* Ge3Br2I4 (P-3m1): DFT-LDA elastic constant C13 11.09 GPa, elastic constant C33 26.55 GPa, elastic constant C44 6.49 GPa, Poisson's ratio (Hill average) 0.285
* tetragonal SrC2 (I4/mmm): GGA-PBE lowest optical phonon at the zone centre (negative if imaginary) 179.6 cm⁻¹, mean electronic relative permittivity 3.547
* ruthenium diboride (Pmmn): GGA-PBE formation energy -0.3 eV per atom
* Sc2Al3B3N8 (Pm), under 8 GPa pressure: mBJ hole mass (harmonic mean over directions) 1.398 m_e
* Cd4SeTe3 (Pmm2), -4.5% (100) biaxial strain: WC theoretical band gap 0.3 eV
* Ca3ZrSn2O9 (Cmmm): GGA-PBE theoretical smallest direct gap 2.683 eV
* Co4HfZrSi4 (C2/m): GGA-PBE shortest distance from Si to its first shell of neighbours 2.243 Å, longest distance from Si to its first shell of neighbours 2.343 Å
* Ruddlesden-Popper Ba2RuO4, -2% [100] uniaxial strain: MACE-MPA-0 (machine-learned potential) volume 16 Å³ per atom
* Sr2ScTaO6 (Pmm2): MACE-MPA-0 (machine-learned potential) volume 14 Å³ per atom
* VPtSe4 (P2/m): DFT-LDA net magnetic moment 0.2 μB per atom
* TaMo3Se8 (Imm2), (010) in-plane biaxial strain of +1%, no out-of-plane cell relaxation: GGA-PBE (remark: doubtful) density of states within about 0.4 eV of the Fermi level 0.262 states/eV per atom
* L12 ZnPt3, lattice parameters set to NiPt3 values: GGA-PBE mean distance to the nearest neighbour 2.741 Å, mean distance from the Zn site to its 12 nearest neighbours 2.741 Å
* CdNi2Si (P6_3/mmc): SevenNet-l3i5 (machine-learned potential) volume 14 Å³ per atom
* LaNiAsO (P4/nmm), under 4 GPa pressure: HSE theoretical band gap 0.0 eV [experiment: LaNiAsO (P4/nmm) at ambient pressure: band gap 0 eV (a metal, no gap)]
* NaTiNBr (R3m), +1% (11-20) biaxial strain: GGA-PBE net magnetic moment 0.2 μB per atom
* sillimanite (Al2SiO5) (Pnma): GGA-PBE hole mass (harmonic mean over directions) 2.475 m_e
* SiGe (Cm): r²SCAN shear modulus (Hill average) 63.14 GPa, Young's modulus (Hill average) 151.7 GPa
* Ge2SiC (Pmm2), +2% uniaxial strain along [010]: PET-MAD-S 1.6 (machine-learned potential) (remark: doubtful: it relaxed to a cell whose proportions differ from the given one's by over 8%) energy relative to the unstrained cell 3.047 meV/atom, uniaxial stress, positive in tension 2.912 GPa
* beta-gallium monosulfide (P6_3/mmc), +3% (0001) biaxial strain: PBE+D3 energy relative to the unstrained cell 14.44 meV/atom, mean in-plane stress, positive in tension 3.454 GPa
* Fe4Co3Pt (P4/mmm), -2% (100) biaxial strain: GGA-PBE lattice constant c 2.822 Å, density 10.18 g/cm³, mean distance to the nearest neighbour 2.466 Å, shortest distance from Pt to its first shell of neighbours 2.600 Å, longest distance from Pt to its first shell of neighbours 3.016 Å, strain normal to the (100) plane 3.672 %
* Sn4C3Ge (P6_3mc): rev-vdW-DF2 density 6.366 g/cm³, mean distance to the nearest neighbour 2.257 Å, lattice constant a 3.727 Å, lattice constant c 25.30 Å, mean distance from the Sn site to its first shell of neighbours 2.245 Å
* CaY2CrO6 (R-3), at 4 GPa: GGA-PBEsol volume 12 Å³ per atom
* InAlPSb (R3m), +1% (0001) biaxial strain: GGA-PBEsol energy relative to the unstrained cell 2.039 meV/atom, mean in-plane stress, positive in tension 1.202 GPa
* Sr2Mn2O5 (Pbam), spins alternating (100) planes: PBE0 theoretical band gap 3.1 eV
* CoCu (P-6m2): GGA-PBE net magnetic moment 0.8 μB per atom
* MoWTe4, 2D sheet, both in-plane lattice constants changed by +0.75%: DFT-LDA lowest optical phonon at the zone centre (negative if imaginary) 73.40 cm⁻¹
* Sn3GeO8 (Cmmm), -3% [001] uniaxial strain: GGA-PBE theoretical band gap 0.9 eV
* Zr3TiO8 (P-43m): DFT-LDA volume 10 Å³ per atom
* Ga3Al3P4As2 (Pmm2), +1% [010] uniaxial strain: SevenNet-l3i5 (machine-learned potential) volume 22 Å³ per atom
* Ca3SnI8 (P3m1), -0.5% (0001) biaxial strain: rev-vdW-DF2 (remark: doubtful) hole mass (harmonic mean over directions) 2.190 m_e
* Au7Ag3Sn2Bi3 (P3m1), under 3 GPa pressure: GGA-PBE theoretical band gap 0.0 eV
* CdZn2O3 (Cm), +2.25% [100] uniaxial strain: PET-OMat-S (machine-learned potential) volume 14 Å³ per atom